Comparing methods with experiment: lattice constant a

Tl2HgGeTe4 (I-42m): calculated: HSE06 8.565 Å; r²SCAN 8.554 Å | measured: 8.357 Å
HfMn6Sn6 (P6/mmm): calculated: PBE 5.394 Å; PBEsol 5.315 Å | measured: 5.449 Å (300 K, neutron powder diffraction)
VGe2 (P6222): calculated: r²SCAN 4.778 Å; PBEsol 4.758 Å | measured: 4.806 Å (C40 (CrSi2 type), metastable, synthesized at high pressure, X-ray powder diffraction)
NaCl-type SmO: calculated: PBEsol 4.944 Å; PBE 5.036 Å | measured: 4.943 Å (powder); 4.988 Å (diffraction)